- MoPd$_{8}$ (space group I4/mmm, tetragonal): DFT-PBEsol G$_{Hill}$ 78.98 GPa, Young's modulus E in the Hill approximation 211.4 GPa, second-order elastic constant C$_{11}$ 342.5 GPa, second-order elastic constant C$_{12}$ 126.3 GPa, second-order elastic constant C$_{13}$ 185.3 GPa, second-order elastic constant C$_{33}$ 284.0 GPa
- BiGa$_{2}$AlN$_{4}$ (space group Aem2, orthorhombic): MACE-MPA-0 (machine-learned potential) G$_{Hill}$ 49.14 GPa, Young's modulus E in the Hill approximation 132.4 GPa, frequency of the highest optical mode at Γ in the computed cell 577.4 cm⁻¹, E − E(I$\bar{4}$ ordering) 2.236 meV/atom, Poisson's ratio (Hill) 0.347, longitudinal sound speed in the polycrystalline material 5.594 km/s
- zinc blende mercuric selenide: DFT-PBEsol G$_{Hill}$ 14.46 GPa, Young's modulus E in the Hill approximation 39.66 GPa, second-order elastic constant C$_{11}$ 61.56 GPa, second-order elastic constant C$_{12}$ 46.48 GPa, second-order elastic constant C$_{44}$ 22.31 GPa, Poisson's ratio (Hill) 0.372 [experiment: shear modulus 14.8 GPa (isotropic average of measured elastic constants), C11 59.5 GPa (single crystal, 298 K), C12 51.9 GPa, C44 22 GPa (cubic), Poisson's ratio 0.361 (isotropic average of measured elastic constants)]
- SrCaNI (space group P$\bar{3}$m1, trigonal): PET-OMat-S (machine-learned potential) G$_{Hill}$ 27.88 GPa, Young's modulus E in the Hill approximation 69.35 GPa, energy relative to the R$\bar{3}$m phase -1.32 meV/atom, Poisson's ratio (Hill) 0.244, longitudinal sound speed in the polycrystalline material 4.315 km/s, shear sound speed (polycrystalline) 2.512 km/s
- LuCuSn$_{2}$ (space group P4/nmm, tetragonal): PET-OMAD-S (machine-learned potential) G$_{Hill}$ 35.97 GPa, Young's modulus E in the Hill approximation 91.97 GPa, second-order elastic constant C$_{11}$ 126.9 GPa, second-order elastic constant C$_{12}$ 53.41 GPa, second-order elastic constant C$_{13}$ 38.41 GPa, second-order elastic constant C$_{33}$ 111.9 GPa
- Ga$_{3}$Al$_{4}$As$_{6}$Sb (space group Imm2, orthorhombic): PET-MAD-S 1.6 (machine-learned potential) G$_{Hill}$ 38.37 GPa, Young's modulus E in the Hill approximation 95.97 GPa, Poisson's ratio (Hill) 0.251, Vickers hardness H$_{V}$ from an empirical formula 5.794 GPa, longitudinal sound speed in the polycrystalline material 5.095 km/s, shear sound speed (polycrystalline) 2.939 km/s
- PtPd$_{6}$Au (space group P4/mmm, tetragonal): EAM (force field) G$_{Hill}$ 49.67 GPa, Young's modulus E in the Hill approximation 137.0 GPa, second-order elastic constant C$_{11}$ 231.2 GPa, second-order elastic constant C$_{12}$ 172.2 GPa, second-order elastic constant C$_{13}$ 167.7 GPa, second-order elastic constant C$_{33}$ 222.3 GPa
- MgTiNi4 (space group F-43m): SevenNet-l3i5 (machine-learned potential) G$_{Hill}$ 62.74 GPa, Young's modulus E in the Hill approximation 168.7 GPa, second-order elastic constant C$_{11}$ 240.7 GPa, second-order elastic constant C$_{12}$ 150.4 GPa, second-order elastic constant C$_{44}$ 78.18 GPa, Poisson's ratio (Hill) 0.344
- PtCu2Al (space group P4/mmm): MACE-MPA-0 (machine-learned potential) G$_{Hill}$ 59.52 GPa, Young's modulus E in the Hill approximation 159.7 GPa, second-order elastic constant C$_{11}$ 205.8 GPa, second-order elastic constant C$_{12}$ 166.7 GPa, second-order elastic constant C$_{13}$ 130.7 GPa, second-order elastic constant C$_{33}$ 246.5 GPa
- W$_{2}$Ru$_{7}$Ni (space group P3m1, trigonal): SevenNet-0 (machine-learned potential) G$_{Hill}$ 29.97 GPa, Young's modulus E in the Hill approximation 86.68 GPa, second-order elastic constant C$_{11}$ 328.9 GPa, second-order elastic constant C$_{12}$ 281.0 GPa, second-order elastic constant C$_{13}$ 227.2 GPa, second-order elastic constant C$_{33}$ 303.1 GPa
- MoTa$_{2}$W$_{5}$ (space group Pm, monoclinic): MACE-MPA-0 (machine-learned potential) G$_{Hill}$ 126.6 GPa, Young's modulus E in the Hill approximation 337.1 GPa, Poisson's ratio (Hill) 0.331, longitudinal sound speed in the polycrystalline material 5.378 km/s, shear sound speed (polycrystalline) 2.703 km/s, elastic Debye temperature θ$_{D}$ 354.6 K
- La$_{2}$Ga$_{2}$ZnCd (space group P$\bar{3}$m1, trigonal): MACE-MPA-0 (machine-learned potential) G$_{Hill}$ 34.15 GPa, Young's modulus E in the Hill approximation 83.34 GPa, second-order elastic constant C$_{11}$ 130.9 GPa, second-order elastic constant C$_{12}$ 33.92 GPa, second-order elastic constant C$_{13}$ 36.79 GPa, second-order elastic constant C$_{33}$ 42.10 GPa
- Ga5N3O3 (space group Pmm2): SevenNet-l3i5 (machine-learned potential) G$_{Hill}$ 44.83 GPa, Young's modulus E in the Hill approximation 118.2 GPa, Poisson's ratio (Hill) 0.319, longitudinal sound speed in the polycrystalline material 5.720 km/s, shear sound speed (polycrystalline) 2.951 km/s, elastic Debye temperature θ$_{D}$ 419.8 K
- VCo$_{2}$Al (space group P4/mmm, tetragonal): MACE-MPA-0 (machine-learned potential) G$_{Hill}$ 47.93 GPa, Young's modulus E in the Hill approximation 132.2 GPa, second-order elastic constant C$_{11}$ 194.2 GPa, second-order elastic constant C$_{12}$ 177.4 GPa, second-order elastic constant C$_{13}$ 170.3 GPa, second-order elastic constant C$_{33}$ 219.8 GPa
- Ag$_{2}$HgSnSe$_{3}$Te (space group Cm, monoclinic): MACE-MPA-0+D3(BJ) (machine-learned potential) G$_{Hill}$ 8.49 GPa, Young's modulus E in the Hill approximation 23.66 GPa, Poisson's ratio (Hill) 0.393, longitudinal sound speed in the polycrystalline material 2.743 km/s, shear sound speed (polycrystalline) 1.151 km/s, elastic Debye temperature θ$_{D}$ 125.9 K
- B1 barium monoxide: DFT (LDA) G$_{Hill}$ 41.95 GPa, Young's modulus E in the Hill approximation 108.2 GPa, second-order elastic constant C$_{11}$ 157.5 GPa, second-order elastic constant C$_{12}$ 49.32 GPa, second-order elastic constant C$_{44}$ 35.36 GPa [experiment: shear modulus 36 GPa (298 K), C11 122 GPa (cubic, single crystal, 298 K), C12 50 GPa, C44 34 GPa (single crystal, single-crystal ultrasonics)]
- MgCdGe (space group F$\bar{4}$3m, cubic): PET-OMAD-S (machine-learned potential) G$_{Hill}$ 23.92 GPa, Young's modulus E in the Hill approximation 62.58 GPa, second-order elastic constant C$_{11}$ 81.89 GPa, second-order elastic constant C$_{12}$ 40.57 GPa, second-order elastic constant C$_{44}$ 26.38 GPa, Poisson's ratio (Hill) 0.308
- SnCu$_{2}$SeS$_{2}$ (space group C2/m, monoclinic): PET-OMat-S (machine-learned potential) (remark: doubtful: it relaxed to a cell whose proportions differ from the given one's by over 8%) G$_{Hill}$ 13.97 GPa, Young's modulus E in the Hill approximation 30.71 GPa, Poisson's ratio (Hill) 0.099, longitudinal sound speed in the polycrystalline material 2.515 km/s, shear sound speed (polycrystalline) 1.678 km/s, elastic Debye temperature θ$_{D}$ 195.8 K
- antiperovskite Sr$_{3}$SnO (space group Pm$\bar{3}$m, cubic): WC G$_{Hill}$ 39.20 GPa, Young's modulus E in the Hill approximation 93.04 GPa, second-order elastic constant C$_{11}$ 97.48 GPa, second-order elastic constant C$_{12}$ 25.53 GPa, second-order elastic constant C$_{44}$ 41.50 GPa, Poisson's ratio (Hill) 0.187
- HfZrCSi (space group R3m, rhombohedral): SevenNet-l3i5 (machine-learned potential) G$_{Hill}$ 80.49 GPa, Young's modulus E in the Hill approximation 206.7 GPa, second-order elastic constant C$_{11}$ 273.4 GPa, second-order elastic constant C$_{12}$ 93.33 GPa, second-order elastic constant C$_{13}$ 113.3 GPa, second-order elastic constant C$_{33}$ 247.8 GPa
- TiRh (space group Pmma, orthorhombic): PET-OMAD-S (machine-learned potential) G$_{Hill}$ 34.25 GPa, Young's modulus E in the Hill approximation 96.85 GPa, Poisson's ratio (Hill) 0.414, longitudinal sound speed in the polycrystalline material 5.178 km/s, shear sound speed (polycrystalline) 1.986 km/s, elastic Debye temperature θ$_{D}$ 275.5 K [experiment: TiRh (phase not stated): Debye temperature 383 K (calorimetric)]
- Ba$_{5}$Sn (space group P4/mmm, tetragonal), constrained to the Ba$_{5}$Ga lattice: PET-OMat-S (machine-learned potential) G$_{Hill}$ 7.57 GPa, Young's modulus E in the Hill approximation 18.63 GPa, second-order elastic constant C$_{11}$ 26.74 GPa, second-order elastic constant C$_{12}$ 3.42 GPa, second-order elastic constant C$_{13}$ 7.49 GPa, second-order elastic constant C$_{33}$ 15.13 GPa
- CsPtF$_{6}$ (space group R$\bar{3}$m, rhombohedral): PET-MAD-S 1.6 (machine-learned potential) G$_{Hill}$ 6.32 GPa, Young's modulus E in the Hill approximation 16.96 GPa, second-order elastic constant C$_{11}$ 35.22 GPa, second-order elastic constant C$_{12}$ 12.40 GPa, second-order elastic constant C$_{13}$ 6.26 GPa, second-order elastic constant C$_{33}$ 41.24 GPa
- CrRu$_{8}$ (space group I4/mmm, tetragonal): MACE-MPA-0 (machine-learned potential) G$_{Hill}$ 190.2 GPa, Young's modulus E in the Hill approximation 472.8 GPa, second-order elastic constant C$_{11}$ 583.7 GPa, second-order elastic constant C$_{12}$ 123.1 GPa, second-order elastic constant C$_{13}$ 214.4 GPa, second-order elastic constant C$_{33}$ 484.5 GPa
- Zr3Ge2SiN8 (space group R3m): SevenNet-0 (machine-learned potential) G$_{Hill}$ 70.72 GPa, Young's modulus E in the Hill approximation 190.5 GPa, second-order elastic constant C$_{11}$ 294.3 GPa, second-order elastic constant C$_{12}$ 167.1 GPa, second-order elastic constant C$_{13}$ 144.7 GPa, second-order elastic constant C$_{33}$ 370.9 GPa
- Ag$_{2}$FeCuP$_{2}$O$_{8}$ (space group P$\bar{4}$, tetragonal): PET-OMat-S (machine-learned potential) (remark: doubtful: it relaxed to a cell whose proportions differ from the given one's by over 8%) G$_{Hill}$ 15.47 GPa, Young's modulus E in the Hill approximation 42.30 GPa, second-order elastic constant C$_{11}$ 121.7 GPa, second-order elastic constant C$_{12}$ 78.49 GPa, second-order elastic constant C$_{13}$ 53.56 GPa, second-order elastic constant C$_{33}$ 39.70 GPa
- CsPbCO$_{3}$F (space group P$\bar{6}$m2, hexagonal): DFT-PBEsol G$_{Hill}$ 16.19 GPa, Young's modulus E in the Hill approximation 43.77 GPa, second-order elastic constant C$_{11}$ 73.75 GPa, second-order elastic constant C$_{12}$ 45.71 GPa, second-order elastic constant C$_{13}$ 28.79 GPa
- Si3O4 (space group Pbam): MACE-MPA-0 (machine-learned potential) G$_{Hill}$ 53.86 GPa, Young's modulus E in the Hill approximation 137.8 GPa, Poisson's ratio (Hill) 0.279, longitudinal sound speed in the polycrystalline material 7.290 km/s, shear sound speed (polycrystalline) 4.035 km/s, elastic Debye temperature θ$_{D}$ 608.7 K
- NbRuIr$_{2}$ (space group P4/mmm, tetragonal): optB88-vdW (remark: doubtful: differences from other cells or methods may come from unequal k-meshes, smearings or other settings) G$_{Hill}$ 170.8 GPa, Young's modulus E in the Hill approximation 432.6 GPa, second-order elastic constant C$_{11}$ 452.9 GPa, second-order elastic constant C$_{12}$ 236.5 GPa, second-order elastic constant C$_{13}$ 232.4 GPa, second-order elastic constant C$_{33}$ 464.4 GPa
- Sc2Ge2S7 (space group C2/m): MACE-MPA-0 (machine-learned potential) G$_{Hill}$ 21.87 GPa, Young's modulus E in the Hill approximation 57.89 GPa, Poisson's ratio (Hill) 0.323, longitudinal sound speed in the polycrystalline material 5.380 km/s, shear sound speed (polycrystalline) 2.749 km/s, elastic Debye temperature θ$_{D}$ 318.0 K
- Nb$_{4}$Ga$_{3}$ (space group P6/mmm, hexagonal): PET-OMAD-S (machine-learned potential) G$_{Hill}$ 72.03 GPa, Young's modulus E in the Hill approximation 186.9 GPa, second-order elastic constant C$_{11}$ 238.9 GPa, second-order elastic constant C$_{12}$ 108.2 GPa, second-order elastic constant C$_{13}$ 98.60 GPa, second-order elastic constant C$_{33}$ 302.9 GPa
- Rb6H4ClF (space group C2/m): PET-MAD-S 1.6 (machine-learned potential) G$_{Hill}$ 9.14 GPa, Young's modulus E in the Hill approximation 22.59 GPa, Poisson's ratio (Hill) 0.235, longitudinal sound speed in the polycrystalline material 3.027 km/s, shear sound speed (polycrystalline) 1.782 km/s, elastic Debye temperature θ$_{D}$ 194.9 K